Computed values

crystal; symmetry; system; method; volume [Å³/atom]; expt.
AlB2-type YB2; P6/mmm; at 12 GPa; BLYP; 11.6; YB2 (P6/mmm) at ambient pressure: volume 11.98 Å³/atom (diffraction)
ordered Mg0.75Hg0.25Se; P-43m, cubic; -; PET-OMat-S+D3(BJ) (machine-learned potential); 26.7; -
AlBaSi; P-6m2, hexagonal; -; optB88-vdW; 28.0; -
AlSb; F-43m; -1.5% biaxial strain in the (110) plane; PET-MAD-S 1.6 (machine-learned potential); 29.0; unstrained AlSb (F-43m): volume 28.86 Å³/atom (diffraction)